Compound, Space group, Case, Method, Result, experimental value
hexagonal MnCoGe, "P6₃/mmc, hexagonal", -, GAM, electronic DOS in a window of about ±0.4 eV centered on the Fermi energy 0.672 states/eV per atom; spin polarization P close to the Fermi level -35.49 %; largest atomic spin magnetic moment 3.501 Bohr magnetons, "ordered moment 2.4 μB (hexagonal Ni2In-type, for Mn, NMR)"
Au₁₂Cu₃Zn intermetallic, "P4/mmm, tetragonal", "In-on-Au substitution (site 3 of 5), 8.33% In", HSE06 hybrid DFT, electronic DOS in a window of about ±0.4 eV centered on the Fermi energy 0.246 states/eV per atom, -
Y₈Ge₅Sn, "I4̄, tetragonal", "Al-on-Ge substitution (site 1 of 2), 20% Al", r2SCAN+D3(BJ), electronic DOS in a window of about ±0.4 eV centered on the Fermi energy 0.458 states/eV per atom, -
Hf₃SSe₃Te₂, "P3m1, trigonal", "neutral S vacancy, 36-atom cell", r2SCAN+SOC, electronic DOS in a window of about ±0.4 eV centered on the Fermi energy 0.275 states/eV per atom, -